Calculations on Gd2HgPtAl8Ge4 (C2/m) with PBEsol yield a net magnetic moment μ of 0.87 μ_B/atom.

With WC, we obtain for Ta5C3As2 (R-3m) a DOS within ~0.2 eV of E$_{F}$ of 0.406 states/eV per atom.

With r2SCAN, we obtain for Hg2GeSiAs4 (P1) an E$_{f}$ of 0.06 eV atom⁻¹.

With MACE-MPA-0 (machine-learned potential), we obtain for VNi$_{7}$ (P-6m2) an elastic constant C$_{44}$ of 71.46 GPa, a Poisson's ratio (Voigt–Reuss–Hill average) of 0.320, a longitudinal acoustic velocity (polycrystalline average) of 6.154 km/s, a polycrystalline transverse sound velocity of 3.168 km/s and a Debye temperature from elastic constants of 474.1 K.

Calculations on ordered Zr$_{0.75}$Ti$_{0.25}$S$_{2}$ (R-3m) (at p = 4 GPa) with rev-vdW-DF2 yield a cell volume per atom of 20.3 Å^3/atom.

Calculations on MnGe$_{2}$O$_{5}$ (P-1) (same cell size and shape as HgGe$_{2}$O$_{5}$) with PBEsol (remark: doubtful) yield an orientationally averaged effective hole mass (harmonic average) of 7.080 m_0.

Calculations on Ni2Cu4Al (R3m) (-2.4% biaxial strain in the (0001) plane) with OFR2 yield a DOS within ~0.2 eV of E$_{F}$ of 0.597 states/eV per atom and a largest atomic spin magnetic moment of 0.295 Bohr magnetons.

With HSE06+D3(BJ), we obtain for C30H36Br2N2O4 (P-1) (at 1 GPa) (remark: doubtful) an orientationally averaged effective hole mass (harmonic average) of 2.204 m_0.

With r2SCAN, we obtain for Pt$_{4}$Cu$_{3}$ (I4/mmm) (same cell size and shape as Au$_{4}$Cu$_{3}$) a DOS within ~0.2 eV of E$_{F}$ of 1.194 states/eV per atom, an elastic constant C$_{11}$ of 132.5 GPa, an elastic constant C$_{12}$ of 116.6 GPa, an elastic constant C$_{13}$ of 131.2 GPa, an elastic constant C$_{33}$ of 135.8 GPa and an elastic constant C$_{44}$ of 71.76 GPa.

Calculations on W3VS3Se5 (P3m1) with LDA yield a net magnetic moment μ of 0.03 μ_B/atom.

Calculations on Sc3MoN4 (P2/c) with vdW-DF3-opt1 yield a DOS within ~0.4 eV of E$_{F}$ of 0.205 states/eV per atom.

With r2SCAN, we obtain for FePdNi$_{4}$ (C2/m) a net magnetic moment μ of 1.03 μ_B/atom.

Calculations on Tl$_{2}$SnSeTe (P2$_{1}$/m) with r2SCAN yield a computed energy band gap of 0.71 eV.

With MACE-MPA-0 (machine-learned potential), we obtain for Eu$_{3}$Sn$_{2}$Se$_{2}$Te$_{3}$ (C2/m) a min. optical phonon freq. at Γ (imag. as negative) of 44.54 cm⁻¹.

With r2SCAN+D3(BJ), we obtain for Ca$_{4}$ZnCu$_{5}$Ga$_{2}$ (Amm2) a computed energy band gap of 0.00 eV.

With BLYP, we obtain for La$_{2}$RhPdB$_{2}$N$_{2}$ (P-4m2) a computed energy band gap of 0.00 eV.

With HSE06+BSE, we obtain for Be$_{2}$AsN$_{3}$ (Cmc2$_{1}$) a BSE refractive index at 589 nm of 2.242.

With HSEsol, we obtain for alpha-PbO2-type SnO2 (Pbcn) (-1.2% uniaxial strain along [001]) a computed lowest direct bandgap of 3.133 eV and a median photon energy hν for optical transitions of 10.95 eV. In the lab, SnO2 (Pbcn) shows a band gap of 3.74 eV (film, optical transmission).

Calculations on ordered Sr$_{0.8}$Ca$_{0.2}$O (I4/m) with PBEsol+D3 yield a computed lowest direct bandgap of 3.274 eV.

Calculations on Nb$_{5}$Ta$_{4}$Co (P4/mmm) with PBEsol yield a cell volume per atom of 16.8 Å^3/atom.

With PBEsol, we obtain for La$_{2}$Ni$_{4}$Sb$_{2}$CN (C2/m) (uniaxially strained by +0.75% along [010]) a cell volume per atom of 16.2 Å^3/atom.

With PBEsol, we obtain for half-Heusler ScAuSn a cell volume per atom of 22.1 Å^3/atom. Experiment gives ScAuSn (F-43m) a volume of 22.04 Å³/atom (diffraction).

With PET-OMAD-S (machine-learned potential), we obtain for Sr$_{2}$Cu$_{2}$O$_{5}$ (Pbam) (uniaxially strained by +2.4% along [100]) a strain energy of 2.572 meV/atom and a uniaxial stress σ (positive in tension) of 2.804 GPa.

With SevenNet-0 (machine-learned potential), we obtain for Ti$_{6}$Al$_{2}$O (Fm-3m) (same cell size and shape as Ti$_{6}$In$_{2}$O) a longitudinal acoustic velocity (polycrystalline average) of 5.744 km/s, a polycrystalline transverse sound velocity of 2.558 km/s and a Debye temperature from elastic constants of 339.7 K.